r2SCAN+rVV10 predicts that monoclinic Ca₂ZrBr₆ (No. 11) has a volume of 30 Å³ per atom.
HSEsol predicts that hexagonal KHgP (No. 187) has a volume of 27 Å³ per atom.
r2SCAN predicts that tetragonal Ti₂NiIr (No. 139) has a volume of 14 Å³ per atom.
r2SCAN+rVV10 predicts that tetragonal TlAlTe₂ (No. 122) has a volume of 34 Å³ per atom.
r2SCAN gives Na4Cu5O10 (C2/m) a volume of 12 Å³ per atom.
r2SCAN predicts that Th2S3 (Pnma) has a volume of 23 Å³ per atom. In experiments on Th2S3 (Pnma), the volume is 23.61 Å³/atom (diffraction).
PBE gives gudmundite (FeSbS) a volume of 17 Å³ per atom. In the lab, it shows a volume of 16.63 Å³/atom (diffraction).
r2SCAN+U predicts that orthorhombic CuNi(BO₃)F (No. 33) has a volume of 10 Å³ per atom.
r2SCAN gives Be7BP3 (I213) a volume of 11 Å³ per atom.
r2SCAN+U+rVV10 predicts that trigonal Cs₂LiCrCl₆ (No. 164) has a volume of 26 Å³ per atom.
r2SCAN gives MnNiAs (Pnma) a volume of 14 Å³ per atom.
r2SCAN+rVV10 predicts that trigonal Th₂P₂Te (No. 164) has a volume of 29 Å³ per atom.
PBE gives cubic ArAl₂F₆ (No. 227) a volume of 13 Å³ per atom.
r2SCAN predicts that orthorhombic AcPaO₄ (No. 59) has a volume of 15 Å³ per atom.
optB86b-vdW predicts that tetragonal Pb₂CdF₆ (No. 139) has a volume of 16 Å³ per atom.
PBE predicts that tetragonal LiSc₂Ag (No. 129) has a volume of 21 Å³ per atom.
r2SCAN predicts that tetragonal EuNiSi₃ (No. 107) has a volume of 16 Å³ per atom.
r2SCAN+U gives FeUO4 (Pna21) a volume of 13 Å³ per atom. Measurements on FeUO4 (Pbcn) find a volume of 12.42 Å³/atom (diffraction).
r2SCAN+rVV10 predicts that WO2Cl2 (Fmm2) has a volume of 21 Å³ per atom.
r2SCAN+rVV10 gives tetragonal CsKSnI₆ (No. 82) a volume of 42 Å³ per atom.
r2SCAN predicts that tetragonal MgHg₂ (No. 139) has a volume of 22 Å³ per atom. Measurements on it find a volume of 21.60 Å³/atom (diffraction).
PBE gives Dy2WOsB4 (Pmn21) a volume of 13 Å³ per atom.
r2SCAN+D4 predicts that telluronevskite (Bi₃TeSe₂) (No. 164) has a volume of 32 Å³ per atom.
r2SCAN+U+rVV10 gives MnCrI4 (P21212) a volume of 34 Å³ per atom.